Simulation summary

Compound; Symmetry; Case; Theory; Result; lab value
Ba5Si3; #130; -; r2SCAN; "a 8.523 angstrom; lattice parameter c 16.54 angstrom"; a = 8.436, c = 16.535 Å (diffraction)
Al2PAs; Cm; Te substituting for As (site 2 of 3), 1 in 18; PBEsol; "a 20.47 angstrom; b-axis length 3.950 angstrom; lattice parameter c 6.827 angstrom; mean distance between the dopant and its 4 nearest neighbours 2.676 angstrom; relative change in volume per atom 0.433 %"; -
AlTi2C MAX phase; #194; -; r2SCAN; "a 3.057 angstrom; lattice parameter c 13.71 angstrom"; a = 3.04 Å (Cr2AlC type)
ScCdInO4; R3m; Zr substituting for In, 1 in 4; LDA; "a 3.421 angstrom; lattice parameter c 27.40 angstrom; mean distance between the dopant and its 6 nearest neighbours 2.161 angstrom; relative change in volume per atom 0.166 %"; -
ordered Ge0.75Si0.25; #187; -; r2SCAN; "a 3.950 angstrom; lattice parameter c 13.05 angstrom"; -
ReSTe; #160; -; PBE+D3(BJ); "a 3.230 angstrom; lattice parameter c 20.03 angstrom; mass per unit volume 9.520 g/cm3; mean NN distance 2.501 angstrom; average interlayer distance d 6.677 angstrom"; -
AlGa5As6; #146; -; PBE; "a 7.011 angstrom; lattice parameter c 20.01 angstrom"; -
Lu2O3 (lutetium oxide); #206; -; PBEsol; a 10.31 angstrom; a = 10.375 Å (C-type (cubic Mn2O3 type))
ordered Ta0.75Nb0.25S2; #12; phosphorus incorporated on the sulfur sublattice (P_S) (site 3 of 4), 12.5% P; PBE+D3(BJ); "a 23.77 angstrom; b-axis length 3.332 angstrom; lattice parameter c 5.784 angstrom; mean distance between the dopant and its 3 nearest neighbours 2.473 angstrom; relative change in volume per atom -0.146 %"; -
211 MAX phase vanadium aluminum carbide; -; tin incorporated on the aluminum sublattice (Sn_Al), 1 in 8; r2SCAN; "a 2.906 angstrom; lattice parameter c 13.13 angstrom; mean distance between the dopant and its 12 nearest neighbours 2.836 angstrom; relative change in volume per atom 1.474 %"; -
TaNb2C3; P2/m; W substituting for Ta, 1 in 4; PBEsol; "a 5.437 angstrom; b-axis length 3.137 angstrom; lattice parameter c 7.684 angstrom; mean distance between the dopant and its 6 nearest neighbours 2.201 angstrom; relative change in volume per atom -0.622 %"; -
HfSSe; #156; tellurium incorporated on the sulfur sublattice (Te_S) (site 3 of 3), 1 in 12; PBE+D3(BJ); "a 3.674 angstrom; lattice parameter c 18.00 angstrom; mean distance between the dopant and its 3 nearest neighbours 2.868 angstrom; relative change in volume per atom 2.140 %"; -